{"compound": "B1 In1 N2", "space_group": "R3m", "method": "r²SCAN", "mean electron mass [electron masses]": 0.20}
{"compound": "Cd1 Te4 Ti1 Tl2", "space_group": "I-42m", "method": "WC", "mean electron mass [electron masses]": 0.40}
{"compound": "ordered GeS0.25Te0.25Se0.5", "space_group": "Pm", "system": "-1% biaxial strain in the (001) plane", "method": "PBE", "remark": "doubtful", "mean electron mass [electron masses]": 0.26}
{"compound": "cuprite Cu2O", "method": "MS2", "mean electron mass [electron masses]": 0.97, "observed": "electron mass 1 m_e (cuprite, single crystal, 1.2 K, magneto-absorption up to 32 T with exciton level fit)"}
{"compound": "alpha-Si3N4", "system": "+2.4% uniaxial strain along [11-20]", "method": "PBE", "remark": "doubtful", "mean electron mass [electron masses]": 0.73, "observed": "Si3N4 (amorphous): electron mass 0.5 m_e (film, approximate value)"}
{"compound": "Ge1 O6 Si2", "space_group": "C222", "system": "at 3 GPa", "method": "PW91", "mean electron mass [electron masses]": 0.56}
{"compound": "Ca1 Li2 O4 Si1", "space_group": "I-42m", "system": "at 2.5 GPa", "method": "PBEsol", "mean electron mass [electron masses]": 0.50}
{"compound": "O6 Pb1 Sr1 Zr2", "space_group": "P4/mmm", "system": "on the lattice of SrPbTi2O6", "method": "PBEsol", "remark": "doubtful", "mean electron mass [electron masses]": 0.86}
{"compound": "S4 Se4 Sn3 Zr1", "space_group": "P-3m1", "method": "rev-vdW-DF2", "mean electron mass [electron masses]": 0.43}
{"compound": "HfSi2GeO8", "space_group": "P-1", "method": "PBEsol", "mean electron mass [electron masses]": 0.47}
{"compound": "Cl1 H1 Na2", "space_group": "R-3m", "method": "PBEsol", "mean electron mass [electron masses]": 0.52}
{"compound": "Cs1 Li1 Mn3 O6", "space_group": "C2", "method": "PBE+U", "mean electron mass [electron masses]": 1.71}
{"compound": "H2 K1 O3 P1 S1", "space_group": "Cm", "system": "+0.5% biaxial strain in the (010) plane", "method": "optB88-vdW", "mean electron mass [electron masses]": 0.46}
{"compound": "Hf1 O6 Sn1 Sr2", "space_group": "I4/m", "method": "optB88-vdW", "remark": "doubtful", "mean electron mass [electron masses]": 0.48}
{"compound": "ordered Sc0.8Al0.1In0.1N", "space_group": "R-3m", "method": "PBE", "mean electron mass [electron masses]": 0.32}
{"compound": "hexagonal LiZnSb", "space_group": "P63mc", "system": "at 6 GPa", "method": "r2SCAN+rVV10", "mean electron mass [electron masses]": 0.32}
{"compound": "InBr3", "space_group": "R-3c", "method": "revTPSS", "mean electron mass [electron masses]": 0.31}
{"compound": "O4 Si1 Ti1", "space_group": "F-43m", "system": "+1.2% shear strain between [110] and [001]", "method": "r²SCAN", "remark": "doubtful", "mean electron mass [electron masses]": 4.09}
{"compound": "GaAl3P2As2", "space_group": "Pm", "system": "+2.4% uniaxial strain along [001]", "method": "PBEsol+SOC", "mean electron mass [electron masses]": 0.29}
{"compound": "ordered Cd0.25Zn0.75O", "space_group": "Cm", "method": "PBE", "mean electron mass [electron masses]": 0.08}
{"compound": "Li3SbTe3S", "space_group": "R3m", "method": "PBEsol", "remark": "doubtful: the gap is so narrow that the bands may be inverted", "mean electron mass [electron masses]": 0.26}
{"compound": "Li4TiO4", "space_group": "Cmcm", "method": "PBE", "remark": "doubtful: the k-points may have missed a band edge, or a crossing of bands", "mean electron mass [electron masses]": 5.01}
{"compound": "K1 O4 Sr1 V1", "space_group": "Pnma", "method": "PBE", "remark": "doubtful", "mean electron mass [electron masses]": 5.93}
{"compound": "hexagonal diamond (C)", "system": "+1% biaxial strain in the (0001) plane", "method": "SCC-DFTB (tight binding)", "mean electron mass [electron masses]": 0.51, "observed": "unstrained C (diamond, Fd-3m): electron mass 0.386 m_e (single crystal, conductivity, time-resolved cyclotron resonance)"}
{"compound": "Ba3 Nb2 O9 Sr1", "space_group": "P63/mmc", "method": "revPBE", "remark": "doubtful", "mean electron mass [electron masses]": 2.09}
{"compound": "H4 Na2 Pt1", "space_group": "I4/mmm", "system": "+3% biaxial strain in the (100) plane", "method": "PBEsol", "mean electron mass [electron masses]": 0.52}
{"compound": "ordered Ba0.5Sr0.5TiO3", "space_group": "P4/mmm", "method": "PBEsol", "mean electron mass [electron masses]": 0.57}
{"compound": "ordered AlP0.5As0.5", "space_group": "R3m", "method": "r²SCAN", "mean electron mass [electron masses]": 0.32}
{"compound": "K5PS4Cl2", "space_group": "Amm2", "method": "TPSS", "mean electron mass [electron masses]": 1.40}
{"compound": "YSc2In3N6", "space_group": "Cm", "method": "PBE", "mean electron mass [electron masses]": 0.15}
{"compound": "C6 Si5 Sn1", "space_group": "P3m1", "method": "PBE", "mean electron mass [electron masses]": 0.46}
{"compound": "CsRbMnH6", "space_group": "F-43m", "method": "PBE", "mean electron mass [electron masses]": 3.01}